Simulation summary

Task: estimate the HSE06 result for triclinic NiV2O6.
Answer: computed VBM–CBM gap 3.16 eV

Task: estimate the HSE06 result for Sr4Cu2O7 [No. 12].
Answer: computed VBM–CBM gap 2.08 eV

Task: estimate the HSE06 result for Gd2ZrO5 [Pnma].
Answer: computed VBM–CBM gap 5.39 eV

Task: estimate the an optimally tuned hybrid with spin-orbit coupling result for Cs2SnAs2 [Ibam].
Answer: computed VBM–CBM gap 2.01 eV

Q: What does an optimally tuned hybrid with spin-orbit coupling give for Ag2InGaTe2Se2 [C2]?
A: The computed VBM–CBM gap is 1.18 eV.

Task: estimate the r²SCAN+rVV10 result for Na2PbO2 [No. 2].
Answer: computed VBM–CBM gap 2.11 eV

Task: estimate the r²SCAN+rVV10 result for Ag8Cd4Sn3ReSe12S4 [Cm].
Answer: computed VBM–CBM gap 0.00 eV

Q: What does r2SCAN give for Cs7RbMg4(SeO4)8·24H2O [No. 1]?
A: The computed VBM–CBM gap is 4.91 eV.

Q: What does r2SCAN give for Li2GeVO5 [No. 129]?
A: The computed VBM–CBM gap is 1.49 eV.

Experimentally, BaBi2O6 (P-31m) has a band gap of 1.93 eV (PbSb2O6 type).
Q: What does DD-r²SCANH with spin-orbit coupling give for BaBi2O6 [P-31m]?
A: The computed VBM–CBM gap is 3.80 eV.

Task: estimate the r2SCAN result for Ni2CuSb [No. 225].
Answer: computed VBM–CBM gap 0.00 eV

Q: What does DD-r²SCANH with spin-orbit coupling give for wolframite-type InNbO4?
A: The computed VBM–CBM gap is 5.62 eV.

Q: What does r²SCAN+rVV10 give for InGa2AlO6 [Cm]?
A: The computed VBM–CBM gap is 2.95 eV.

Q: What does HSE06 give for Mg2VO3 [No. 12]?
A: The computed VBM–CBM gap is 3.38 eV.

Q: What does HSE06 give for BaPt5 [P6/mmm]?
A: The computed VBM–CBM gap is 0.00 eV.

Task: estimate the HSE06 result for Na2ZnO2 [No. 14].
Answer: computed VBM–CBM gap 3.14 eV

In experiments on BaHf0.5Ti0.5O3 (alloy, amorphous), the optical gap is 4.6 eV (film, direct allowed transition fit, spectroscopic ellipsometry).
Task: estimate the HSE06 result for Ba2HfTiO6 [No. 99].
Answer: computed VBM–CBM gap 4.07 eV

As measured, NaSbS2 (C2/c) has a band gap of 1.73 eV (monoclinic, powder, 300 K, UV-Vis diffuse reflectance).
Q: What does r2SCAN give for alpha-NaSbS2?
A: The computed VBM–CBM gap is 1.20 eV.

In the lab, Sr2SnO4 (Cmce) shows an optical gap of 4.6 eV (roughly, at an unstated temperature, by optical absorption).
Task: estimate the HSE06 result for Sr2SnO4 [No. 138].
Answer: computed VBM–CBM gap 4.56 eV

Task: estimate the HSE06 result for Mg3Ta2O8 [No. 15].
Answer: computed VBM–CBM gap 6.26 eV

Q: What does HSEsol give for In15MoTe8S16 [No. 8]?
A: The computed VBM–CBM gap is 1.53 eV.

Task: estimate the HSE06 result for K6BeO4 [No. 186].
Answer: computed VBM–CBM gap 2.76 eV

Task: estimate the HSE06 result for K2U3Te4O18 [P-1].
Answer: computed VBM–CBM gap 3.57 eV

Task: estimate the r²SCAN+D4 result for Cu2MoSe4 [I-42m].
Answer: computed VBM–CBM gap 1.03 eV